DFT results

Within r2SCAN, MgIn2Te2Se2 in C2, no. 5 is found to have a r2SCAN gap without the coupling of 1.58 eV.
La2MgIn8 in P4/mmm, no. 123 was studied in r2SCAN, where its electrons per atom (filled shells, La 5d) equals 2.5, its band centre from the Fermi level (filled shells, La 5d) equals -2.23 eV, its electrons per atom (filled shells, La 4f) equals 0.1, its band centre from the Fermi level (filled shells, La 4f) equals -1.13 eV, its electrons per atom (filled shells, In 5s) equals 1.2 and its band centre from the Fermi level (filled shells, In 5s) equals -5.19 eV.
BaNiF4 in Cmc21, no. 36 was studied in r2SCAN+U, where its energy above hull equals 2 meV/atom and its density equals 5.16 g/cm³.
Within r2SCAN, Sc3InCN in P-3m1 is found to have a permittivity at 633 nm (ε1) of -1.1 and a permittivity at 633 nm (ε2) of 13.
Within r2SCAN, Ta5Mo in C2/m, no. 12 is found to have a states at the Fermi level per eV per atom of its element (Ta 5d) of 0.93 and a states at the Fermi level per eV per atom of its element (Mo 4d) of 0.67.
YTiAs2 in R-3m, no. 166 was studied in r2SCAN, where its unscreened plasma energy of free electrons equals 2.52 eV, its least unscreened plasma energy over polarisations equals 2.37 eV, its lowest plasmon equals 17.45 eV, its sunlight absorbed by an opaque piece equals 55 %, its daylight through a 10 nm film equals 31 % and its width of hyperbolic range equals 0.00 eV.
NiIr2Zn4 in I4/mmm, no. 139 was studied in r2SCAN, where its formation energy equals -0.25 eV/atom.
As measured, EuCuAs (P63/mmc) has an ordered moment of 6.95 μB (hexagonal BeZrSi-type, for Eu, 1.5 K, powder neutron diffraction). EuCuAs in P63/mmc was studied in r2SCAN, where its site moments (Eu) equals 6.82 μB and its site moments (As) equals -0.06 μB.
Within r2SCAN with spin–orbit coupling, CoIn(BO3)2 in R-3, no. 148 is found to have a r2SCAN gap with the coupling of 2.22 eV.
Within r2SCAN+rVV10, CsK2Cu3P2 in R-3m, no. 166 is found to have a hole mass (in the ab plane) of 0.77 m_e and a hole mass (along c) of 1.8 m_e.
LiPbTiF6 in Cc, no. 9 was studied in HSE06, where its calculated least direct gap equals 3.30 eV and its calculated band gap with spin-orbit coupling equals 3.17 eV.
CsLiPm2S4 in Cmcm, no. 63 was studied in r2SCAN+rVV10, where its electron effective mass equals 0.58 m_e.